Benchmark for La2Co3 (Cmce)

Volume: calculated: PBEsol 18.09 Å³/atom; MACE-MPA-0 (machine-learned potential) 19.24 Å³/atom; PBE 19.19 Å³/atom; r2SCAN 19.98 Å³/atom; PET-OMat-S (machine-learned potential) 19.05 Å³/atom | lab: 19.59 Å³/atom (diffraction)